## BeZn<sub>6</sub>Se<sub>7</sub> (beryllium zinc selenide) (R3m)
HSE06 results
theoretical electronic band gap: 2.55 eV

## C18H10Br2N2 (P21/c)
r2SCAN+D3(BJ) results
ΔE<sub>f</sub>: -0.06 eV atom⁻¹

## WRu<sub>5</sub>Al<sub>4</sub> intermetallic (P4/mmm)
PET-OMAD-S (machine-learned potential) results
V/N: 13.5 Å^3/atom

## NaAg2GeSi (I4mm), on the lattice of SrAg2GeSi
PBEsol results
average nearest-neighbour interatomic distance: 2.646 Å
average Na-site bond length (16 nearest neighbors): 3.372 Å

## BiCrF<sub>6</sub> (bismuth chromium fluoride) (R-3)
WC results
remark: doubtful: it relaxed to a cell whose proportions differ from the given one's by over 8%
ΔE<sub>f</sub>: -2.57 eV atom⁻¹

## strontium nickel tungstate (I4/m), +2% [001] uniaxial strain, lateral dimensions fixed
HSEsol results
total magnetic moment per atom: 0.20 μ_B/atom

## Sc<sub>2</sub>MnRh<sub>3</sub> intermetallic (P-3m1)
r2SCAN results
ΔE<sub>f</sub>: -0.92 eV atom⁻¹

## SrMgO4 (C2), +1.5% biaxial strain in the (100) plane, other dimensions held
r2SCAN results
harmonic mean of the directional hole effective masses: 1.861 mₑ
median optical excitation energy: 9.995 eV
strain energy: 3.563 meV per atom
avg. in-plane stress (+ = tension): 3.506 GPa

## Nb2O5 (Pmma), -2% biaxial strain in the (001) plane
r2SCAN results
electron effective mass m*: 0.56 mₑ
measured: unstrained Nb2O5 (phase not stated): electron mass 3 m_e (density-of-states)

## Ca<sub>2</sub>In intermetallic (Pnma), (001)-plane biaxial strain: -1%
r2SCAN results
V/N: 31.8 Å^3/atom
measured: unstrained Ca2In (Pnma): volume 32.53 Å³/atom (diffraction)

## silver cyanide (P6mm)
HSE06+D3 results
theoretical electronic band gap: 3.36 eV

## ordered W<sub>0.5</sub>Mo<sub>0.5</sub>Co (P4/mmm)
LDA results
ΔE<sub>f</sub>: -0.05 eV atom⁻¹